{"formula": "O4TaV", "sg": "#26", "xc": "PBEsol", "remark": "without LO-TO splitting", "highest zone-center phonon [cm⁻¹]": 712}
{"formula": "Ga2La", "sg": "#191", "observed": "band gap 0 eV (a metal, no gap)", "xc": "HISS", "calculated band gap [eV]": 0.00}
{"formula": "C2N4O4S3", "sg": "C2/c", "case": "-2% biaxial strain in the (001) plane", "xc": "rVV10", "electron effective mass [electron masses]": 2.60}
{"formula": "Zr4BN3", "sg": "Pm-3m", "case": "at 2 GPa", "xc": "HSE06", "volume [Å³ per atom]": 12.3}
{"formula": "Pd4PtSe", "sg": "#12", "case": "keeping the Pd4PtTe lattice", "xc": "AM05", "calculated band gap [eV]": 0.00}
{"formula": "C16H15", "sg": "P-1", "case": "at 0.5 GPa", "xc": "HSE06+D3(BJ)", "remark": "doubtful: the cell isn't fully relaxed", "calculated smallest direct gap [eV]": 1.575}
{"formula": "B1 chromium monocarbide", "case": "(001)-plane biaxial strain: -2%", "xc": "PBEsol", "lowest optical phonon at the zone centre (negative if imaginary) [cm⁻¹]": 431.4}
{"formula": "C3Cr2Hf2", "sg": "#160", "case": "(10-10)-plane biaxial strain: +2%, cell clamped out of plane", "xc": "r2SCAN", "remark": "doubtful: the average over energy may be far from the value at the Fermi level itself, and can even change the other way", "density of states within about 0.2 eV of the Fermi level [states/eV per atom]": 0.263}
{"formula": "AsNa3Se3", "sg": "#161", "xc": "r2SCAN", "formation energy [eV per atom]": -0.95}
{"formula": "VSi", "sg": "Fm-3m", "xc": "r2SCAN", "density of states within about 0.2 eV of the Fermi level [states/eV per atom]": 0.913, "mean Fermi velocity [10⁵ m/s]": 3.975, "energy relative to the P213 structure [meV/atom]": 477.4}
{"formula": "GaIn2Zr3", "sg": "#123", "case": "-2.25% uniaxial deformation along [100]", "xc": "PBEsol", "volume [Å³ per atom]": 20.0}
{"formula": "magnesium aluminate", "sg": "#160", "case": "-1.2% uniaxial deformation along [11-20]", "observed": "unstrained MgAl2O4 (Fd-3m): volume 9.42 Å³/atom (diffraction)", "xc": "rigid-ion Morse (force field)", "volume [Å³ per atom]": 9.3}
{"formula": "CuSbSn", "sg": "#166", "xc": "r2SCAN", "remark": "doubtful: it includes the strain energy of another functional's geometry", "formation energy [eV per atom]": 0.13}
{"formula": "ordered TaRhGa0.5Al0.5", "sg": "#187", "xc": "r2SCAN", "calculated band gap [eV]": 0.00}
{"formula": "CuNi4Pt5", "sg": "#123", "xc": "r2SCAN", "volume [Å³ per atom]": 13.2}
{"formula": "AsB2Ga2N3", "sg": "#156", "case": "under 6 GPa pressure", "xc": "LAK", "calculated band gap [eV]": 0.00}
{"formula": "Co2PdPtSi2", "sg": "#115", "xc": "LDA", "volume [Å³ per atom]": 13.2}
{"formula": "PSr", "sg": "#12", "xc": "SevenNet-0 (machine-learned potential)", "formation energy [eV per atom]": -0.95}
{"formula": "Cd2BiSbO6", "sg": "R-3", "xc": "evGW@r²SCAN", "calculated band gap [eV]": 3.14}
{"formula": "KHgPS4", "sg": "I-4", "xc": "BEEF-vdW", "calculated band gap [eV]": 1.96}
{"formula": "CaGaIn", "sg": "#194", "xc": "r2SCAN", "remark": "doubtful: it relaxed to a cell whose proportions differ from the given one's by over 8%", "formation energy [eV per atom]": -0.49}
{"formula": "FeNbRu2", "sg": "#123", "xc": "PBEsol", "density of states within about 0.2 eV of the Fermi level [states/eV per atom]": 0.805, "mean Fermi velocity [10⁵ m/s]": 3.048, "spin polarisation near the Fermi level [%]": -46.17, "shear modulus (Hill average) [GPa]": 94.90, "Young's modulus (Hill average) [GPa]": 252.0, "elastic constant C11 [GPa]": 354.4}
{"formula": "AlBiHRb", "sg": "#156", "xc": "PBEsol", "remark": "doubtful", "static dielectric constant": 14.5}
{"formula": "Co4In3Mg", "sg": "#123", "xc": "PET-OMat-S (machine-learned potential)", "bulk modulus [GPa]": 113}